Computed values

We ran DFT-PBE on monoclinic silver(II) oxide (+1.6% biaxial strain in the (001) plane, other dimensions held) (remark: without LO-TO splitting) and found that its highest Γ-point phonon frequency is 521 cm^-1.
When 2H-aluminum phosphide (-3.6% biaxial strain in the (11-20) plane) is calculated with GFN1-xTB (tight binding) (remark: without LO-TO splitting), the highest Γ-point phonon frequency is 409 cm^-1.
When Ga3AsSb2 (I-4m2) (+2.4% uniaxial strain along [001], other dimensions held) is calculated with DFT-PBEsol (remark: without LO-TO splitting), the highest Γ-point phonon frequency is 232 cm^-1.
We ran rVV10 on 2H-tungsten ditelluride (No. 194) (+1.5% uniaxial strain along [1-100]) (remark: without LO-TO splitting) and found that its highest Γ-point phonon frequency is 229 cm^-1.
We ran DFT-r2SCAN on YNbO4 (P-4m2) (remark: without LO-TO splitting) and found that its highest Γ-point phonon frequency is 658 cm^-1. Experimentally, YNbO4 (M fergusonite (monoclinic), C2/c) has a highest zone-centre phonon of 815 cm⁻¹ (powder, Raman-active modes only, Raman spectroscopy).
When Co₆FeMn (No. 123) is calculated with MACE-MPA-0 (machine-learned potential) (remark: without LO-TO splitting), the highest Γ-point phonon frequency is 217 cm^-1.
When AlCdBaSi₂ (No. 156) is calculated with MACE-MPA-0 (machine-learned potential) (remark: without LO-TO splitting), the highest Γ-point phonon frequency is 283 cm^-1.
We ran DFT-PBEsol on Ga₆PAs₂Sb₃ (No. 156) (on the lattice of In6PAs2Sb3) (remark: without LO-TO splitting) and found that its highest Γ-point phonon frequency is 276 cm^-1.
When ZnMg₅O₆ (No. 164) is calculated with DFT (LDA) (remark: without LO-TO splitting), the highest Γ-point phonon frequency is 697 cm^-1.
When ordered InP₀.₅As₀.₅ (No. 156) is calculated with DFT-PBEsol (remark: without LO-TO splitting), the highest Γ-point phonon frequency is 319 cm^-1.
We ran PET-OMat-S (machine-learned potential) on NbP (niobium phosphide) (No. 109) (remark: without LO-TO splitting) and found that its highest Γ-point phonon frequency is 367 cm^-1. Experimentally, it has a highest zone-centre phonon of 389.2 cm⁻¹ (non-centrosymmetric body-centred tetragonal (NbAs type), single crystal, 300 K, polarized micro-Raman).
We ran PBE+D3(BJ) on RbO₄Cl (No. 216) (remark: without LO-TO splitting) and found that its highest Γ-point phonon frequency is 1051 cm^-1.
When Ni₂PtHfSi₄ (No. 6) is calculated with SevenNet-l3i5 (machine-learned potential) (remark: doubtful: it relaxed to a cell whose proportions differ from the given one's by over 8%; without LO-TO splitting), the highest Γ-point phonon frequency is 442 cm^-1.
We ran Stillinger-Weber (force field) on an atomically thin sheet of MoSeTe (-1.5% uniaxial strain along a shortest lattice vector) (remark: without LO-TO splitting) and found that its highest Γ-point phonon frequency is 379 cm^-1.
When BiAgGe₂P₄ (No. 82) is calculated with PET-OMat-S (machine-learned potential) (remark: without LO-TO splitting), the highest Γ-point phonon frequency is 342 cm^-1.
When Ga₂Th (No. 141) (+1.6% biaxial strain in the (001) plane) is calculated with DFT-PBEsol (remark: without LO-TO splitting), the highest Γ-point phonon frequency is 267 cm^-1.